Simulation summary

Calculations on a freestanding sheet of BiSbSTe2 with PBE0@PBE (remark: doubtful) yield an electron affinity of 3.71 eV.

With RPBE, we obtain for MnFePd6 (P4/mmm) a net magnetic moment of 1.09 μB per atom.

With GLLB-SC, we obtain for ordered SnS1.5Se0.5 (P3m1) (+3% equibiaxial strain in (11-20), other strain components zero) a calculated smallest direct gap of 1.836 eV.

With DFT (LDA), we obtain for Ge4Sb3Br3 (P2_1/m) a calculated band gap of 0.00 eV.

With PET-OMat-S (machine-learned potential), we obtain for Hf3ZrO8 (P-4m2) (-0.75% biaxial strain in the (100) plane) an energy relative to the unstrained cell of 1.100 meV/atom and a mean in-plane stress, positive in tension of -2.104 GPa.

Calculations on Pt2TlZn (P4/mmm) (on the lattice of Pt2CdZn) with vdW-DF yield a density of states within about 0.2 eV of the Fermi level of 0.386 states/eV per atom and a mean Fermi velocity of 6.063 10⁵ m/s.

Calculations on In2HfZrSi2 (P-3m1) (at 8 GPa) with DFT-PBE yield a change in volume of -6.779 %.

Calculations on V4HCl (P-1) with PET-OMat-S (machine-learned potential) yield a shear modulus (Hill average) of 52.51 GPa and a Young's modulus (Hill average) of 136.2 GPa.

With DFT-PBEsol, we obtain for YAgTe2 (P-42_1m) (uniaxial strain ε = -2% along [110]) a lattice constant a of 6.838 Å, a lattice constant c of 4.776 Å, a density of 6.723 g/cm³, a mean distance to the nearest neighbour of 2.875 Å, a shortest distance from Y to its first shell of neighbours of 2.936 Å and a longest distance from Y to its first shell of neighbours of 3.176 Å. In experiments on unstrained YAgTe2 (tetragonal, AgGdTe2 type, P-421m), the density is 6.45 g/cm³ (X-ray). In experiments on unstrained YAgTe2 (P-421m), a = 7.14 Å.

With DFT-r2SCAN, we obtain for Pb2RuNbO6 (P4/mbm) a net magnetic moment of 0.10 μB per atom.

Calculations on MgCdCo2O4 (Pm) with MACE-MPA-0 (machine-learned potential) yield a lowest optical phonon at the zone centre (negative if imaginary) of 65.01 cm⁻¹.

With DFT-PBE, we obtain for rock salt yttrium antimonide (Fm-3m) (at 3 GPa) a density of states within about 0.2 eV of the Fermi level of 0.144 states/eV per atom.